Calculated properties

[SevenNet-l3i5 (machine-learned potential)] Ga₃P₂N (Cc), -1.6% strain applied along the [010] axis: atomic volume = 17.2 A^3/atom
[BLYP] TaNbCN (P4/mmm), +1.2% biaxial strain in the (100) plane: atomic volume = 11.7 A^3/atom
[r2SCAN] zincblende Si₀.₅Ge₀.₅, at 4 gigapascals: atomic volume = 20.4 A^3/atom
[rev-vdW-DF2] antifluorite dirubidium oxide: atomic volume = 26.1 A^3/atom [measured: volume = 25.52 Å³/atom (diffraction)]
[CHGNet 0.3.0 (machine-learned potential)] ordered Sc₀.₆Al₀.₄N (I4/mmm): atomic volume = 10.4 A^3/atom
[PBEsol] ordered Sn₁.₅Ge₀.₅SiN₄ (Pm), (001) plane strained biaxially by -1.5%: atomic volume = 13.3 A^3/atom
[RPBE] zincblende tantalum(IV) carbide: atomic volume = 14.3 A^3/atom [measured: TaC (Fm-3m): volume = 11.04 Å³/atom (diffraction)]
[PBEsol] rock-salt LiBr (Fm-3m): atomic volume = 19.8 A^3/atom [measured: volume = 20.81 Å³/atom (diffraction)]
[PET-MAD-S 1.6 (machine-learned potential)] TiMoSe₄ (Imma): atomic volume = 21.2 A^3/atom
[PBEsol] ordered SnS₁.₇₅Se₀.₂₅ (R3m), (0001) plane strained biaxially by +3.6%: atomic volume = 24.9 A^3/atom
[PBEsol] ordered In₁.₅Ga₀.₅S₃ (R3), (0001) plane strained biaxially by +3%: atomic volume = 21.6 A^3/atom
[r2SCAN] W₂MoN₃ (Imm2), ordered, space group Imm2, 50% unlike pairs: atomic volume = 10.2 A^3/atom
[PBE+D3(BJ)] NbPtS₄ (P3̄m1): atomic volume = 18.4 A^3/atom
[PET-MAD-S 1.6 (machine-learned potential)] Ta₂NbWRu₄ (P4mm): atomic volume = 15.6 A^3/atom
[SevenNet-l3i5+D3(BJ) (machine-learned potential)] alpha-quartz GeO2 (P3121): atomic volume = 13.8 A^3/atom [measured: volume = 13.54 Å³/atom (298 K, diffraction)]
[PBEsol] ZrNbN₂ (R3̄m): atomic volume = 11.1 A^3/atom
[PBEsol] ordered Mg₀.₂Zn₀.₈S (R3m), -3.6% strain applied along the [112̄0] axis: atomic volume = 19.6 A^3/atom
[rev-vdW-DF2] ScBSb2 (Pmma): atomic volume = 21.8 A^3/atom
[PBEsol] ordered Hg₀.₅Zn₀.₅S₀.₅Se₀.₅ (P3m1), (112̄0) plane strained biaxially by +1%: atomic volume = 24.0 A^3/atom
[r2SCAN] Ta2Nb4AsP5 (Cm): atomic volume = 16.1 A^3/atom
[r2SCAN] MoAl₅ (P6₃22): atomic volume = 15.1 A^3/atom [measured: volume = 15.43 Å³/atom (diffraction)]
[PET-OMAD-S (machine-learned potential)] YInAlN₃ (I4mm): atomic volume = 12.0 A^3/atom
[PET-OMAD-S+D3(BJ) (machine-learned potential)] MgZnSe2 (P3m1), -1.6% biaxial strain in the (0001) plane: atomic volume = 23.0 A^3/atom
[Stillinger-Weber (force field)] wurtzite cadmium(II) sulfide, (0001) plane strained biaxially by +1.5%: atomic volume = 25.4 A^3/atom [measured: unstrained CdS (P63mc): volume = 25.12 Å³/atom (diffraction)]
[LDA] GeBi2Te4 (R-3m): atomic volume = 31.0 A^3/atom [measured: volume = 29.61 Å³/atom (diffraction)]
[MACE-MPA-0 (machine-learned potential)] Ag₂S (silver(I) sulfide) (Cmcm), (001) plane strained biaxially by -1% (remark: doubtful: it relaxed to a cell whose proportions differ from the given one's by over 8%): atomic volume = 22.8 A^3/atom [measured: unstrained Ag2S (P21/c): volume = 18.95 Å³/atom (diffraction)]
[rev-vdW-DF2] B₄N₃P (P6̄m2): atomic volume = 10.7 A^3/atom
[PBE+U] chalcopyrite CdGeP2 (I-42d): atomic volume = 23.2 A^3/atom [measured: volume = 22.15 Å³/atom (diffraction)]
[PET-OMat-S (machine-learned potential)] TiIr₂PtSi₄ (Pm), -3% strain applied along the [010] axis: atomic volume = 15.4 A^3/atom
[MACE-MPA-0 (machine-learned potential)] Li₂MnCoAs₂ (P4̄m2), +0.8% strain applied along the [100] axis: atomic volume = 15.1 A^3/atom
[Stillinger-Weber (force field)] ordered Hg₀.₇₅Zn₀.₂₅Te (P4̄m2), (001) plane strained biaxially by +2.4%: atomic volume = 32.9 A^3/atom
[SevenNet-l3i5+D3(BJ) (machine-learned potential)] ordered PbHf₀.₅Zr₀.₅O₃ (R3m), (112̄0) plane strained biaxially by -1.2%: atomic volume = 14.4 A^3/atom